{"formula": "SrSc4Pd5", "sg": "P4/mmm, No. 123", "xc": "r2SCAN", "E_f [eV atom⁻¹]": -0.84}
{"formula": "BiCr2I3", "sg": "C2/m, No. 12", "xc": "r2SCAN+rVV10", "net magnetic moment μ [μ_B/atom]": 0.00}
{"formula": "PdTe7O15(-111) slab", "sg": "P1, No. 1", "xc": "r2SCAN+rVV10", "γ_surf [J m-2]": 0.59}
{"formula": "Ge3MoO6", "sg": "Pmn2_1, No. 31", "xc": "r2SCAN+U", "maximum magnetic moment on an individual atom [Bohr magnetons]": 1.44, "saturation magnetisation μ_0M_s [T]": 0.00, "magnitude of the spin polarization at the Fermi level [%]": 0.00, "ferromagnetic stabilization energy relative to the lowest competing magnetic order [meV per magnetic atom]": -100}
{"formula": "Zr6SnSi2", "sg": "Pnnm, No. 58", "xc": "r2SCAN", "calculated bandgap energy [eV]": 0.00}
{"formula": "Li2SrNiCuN2", "sg": "I-4m2", "xc": "PBEsol", "net magnetic moment μ [μ_B/atom]": 0.00}
{"formula": "CoNi2Ge2", "sg": "P2_1/m, No. 11", "xc": "r2SCAN", "maximum magnetic moment on an individual atom [Bohr magnetons]": 1.38, "saturation magnetisation μ_0M_s [T]": 0.00, "magnitude of the spin polarization at the Fermi level [%]": 0.00, "ferromagnetic stabilization energy relative to the lowest competing magnetic order [meV per magnetic atom]": -22}
{"formula": "antiperovskite Ni3InN(310) slab", "case": "NM calculation", "xc": "r2SCAN", "γ_surf [J m-2]": 1.41}
{"formula": "NbFe2C2", "sg": "P-1, No. 2", "case": "double counting: fixed, bands: r2scan, kelvin: 600", "xc": "r2SCAN+DMFT at 600 K with a fixed double counting", "magnetic-ion character at the poorer band edge in DMFT, set to 0 if gapless or if a wide band determines the gap [%]": 0.00}
{"formula": "CaCu5-type lanthanum pentanickel", "observed": "bulk modulus 137.4 GPa (ultrasound)", "xc": "r2SCAN", "compression modulus [GPa]": 147}
{"formula": "ZrCrGe2", "sg": "C2/c, No. 15", "case": "NM calculation", "xc": "r2SCAN", "mean atomic volume [A^3/atom]": 16.6}
{"formula": "NiAu2ZrO4", "sg": "Pm, No. 6", "xc": "PET-OMat, harmonic, on a structure that the potential relaxed and DFT didn't", "MLIP-predicted lowest ω_opt(Γ) (< 0 if imaginary) [1/cm]": 9, "highest Γ-point phonon frequency without LO-TO splitting (machine-learning potential) [1/cm]": 745, "lowest phonon frequency at cell-doubling wavevectors from a machine-learning potential (negative if imaginary) [1/cm]": 4, "frequency of the most unstable phonon mode with a machine-learned interatomic potential (negative, or 0 if all modes are stable) [1/cm]": 0, "highest phonon wavenumber calculated with a machine-learning force field [1/cm]": 769, "first moment of the normalised phonon DOS from a machine-learned potential [1/cm]": 285}
{"formula": "BaOs2O6", "sg": "Fm-3m, No. 225", "xc": "r2SCAN", "compression modulus [GPa]": 219}
{"formula": "V4CoC4", "sg": "I4/mmm, No. 139", "xc": "r2SCAN", "density [g/cm³]": 6.13, "cohesive energy [eV atom⁻¹]": 6.45, "electronic DOS g(E_F) [per eV per atom]": 0.486}
{"formula": "Ni2HfZrS6", "sg": "P312, No. 149", "xc": "r2SCAN", "calculated bandgap energy [eV]": 0.49}
{"formula": "Ru3Rh", "sg": "P6_3/mmc, No. 194", "xc": "PBEsol", "mean atomic volume [A^3/atom]": 13.4}
{"formula": "ZrAg4As3", "sg": "P2_1/m, No. 11", "xc": "r2SCAN+rVV10", "E_f [eV atom⁻¹]": -0.27}
{"formula": "Li2MgFeO4", "sg": "Pmn2_1, No. 31", "xc": "r2SCAN+U", "density [g/cm³]": 3.05, "ΔE vs. competing phases [meV/atom]": 128}
{"formula": "Sr2NiGa5Si", "sg": "Cmcm", "xc": "PET-MAD, harmonic, on a structure that the potential relaxed and DFT didn't", "MLIP-predicted lowest ω_opt(Γ) (< 0 if imaginary) [1/cm]": 32, "highest Γ-point phonon frequency without LO-TO splitting (machine-learning potential) [1/cm]": 282, "lowest phonon frequency at cell-doubling wavevectors from a machine-learning potential (negative if imaginary) [1/cm]": -37, "frequency of the most unstable phonon mode with a machine-learned interatomic potential (negative, or 0 if all modes are stable) [1/cm]": -37, "highest phonon wavenumber calculated with a machine-learning force field [1/cm]": 282}
{"formula": "Mn2GeTaSe6", "sg": "P3, No. 143", "xc": "r2SCAN+rVV10", "net magnetic moment μ [μ_B/atom]": 0.00}
{"formula": "Bi2Cu2O5", "sg": "C2/m", "xc": "r2SCAN+rVV10", "E_f [eV atom⁻¹]": -1.00}
{"formula": "wurtsalt ZnZrN2", "xc": "r2SCAN", "E_f [eV atom⁻¹]": -1.12}
{"formula": "CoCuGa2", "sg": "Fm-3m", "case": "(110) surface", "xc": "r2SCAN", "work function [eV]": 4.68}
{"formula": "Th2PON", "sg": "P3m1", "xc": "r2SCAN+rVV10", "E_f [eV atom⁻¹]": -2.60}
{"formula": "Co2NiAl4", "sg": "I4/mmm", "xc": "r2SCAN", "density [g/cm³]": 5.20, "ΔE vs. competing phases [meV/atom]": 96, "cohesive energy [eV atom⁻¹]": 4.52, "electronic DOS g(E_F) [per eV per atom]": 0.43}
{"formula": "Mg2SnS4", "sg": "I-42d, No. 122", "xc": "r2SCAN+rVV10", "net magnetic moment μ [μ_B/atom]": 0.00}
{"formula": "NiB3", "sg": "Pnma", "xc": "r2SCAN", "net magnetic moment μ [μ_B/atom]": 0.00}
{"formula": "Y2Mn2O5", "sg": "Pnnm, No. 58", "xc": "PET-OMat, harmonic, on a structure that the potential relaxed and DFT didn't", "MLIP-predicted lowest ω_opt(Γ) (< 0 if imaginary) [1/cm]": 67, "highest Γ-point phonon frequency without LO-TO splitting (machine-learning potential) [1/cm]": 593, "lowest phonon frequency at cell-doubling wavevectors from a machine-learning potential (negative if imaginary) [1/cm]": 40, "frequency of the most unstable phonon mode with a machine-learned interatomic potential (negative, or 0 if all modes are stable) [1/cm]": 0, "highest phonon wavenumber calculated with a machine-learning force field [1/cm]": 621, "first moment of the normalised phonon DOS from a machine-learned potential [1/cm]": 285}
{"formula": "Na2Ru2Ge2B", "sg": "I4/mmm, No. 139", "xc": "r2SCAN", "E_f [eV atom⁻¹]": -0.20}
{"formula": "BaIn2ZrN4", "sg": "I-42m", "xc": "r2SCAN", "E_f [eV atom⁻¹]": -0.62}
{"formula": "Sr2GaRuO6", "sg": "Pm-3m, No. 221", "xc": "HSE06", "mean atomic volume [A^3/atom]": 11.8}
{"formula": "WCr2Be4B4", "sg": "I4/mmm, No. 139", "case": "NM calculation", "xc": "r2SCAN", "density [g/cm³]": 6.86, "cohesive energy [eV atom⁻¹]": 5.18, "electronic DOS g(E_F) [per eV per atom]": 0.396}